{"formula": "monoclinic MgWO4", "case": "+1% biaxial strain in the (001) plane, other dimensions held", "xc": "GW (G0W0@r2SCAN)", "calculated minimum vertical band gap [eV]": 5.428, "measured": "unstrained MgWO4 (P2/c): band gap 4.95 eV (77 K, excitation threshold of thermally stimulated luminescence)"}
{"formula": "MgCu2HfSe4", "sg": "I-4, No. 82", "xc": "r²SCAN", "calculated minimum vertical band gap [eV]": 1.963}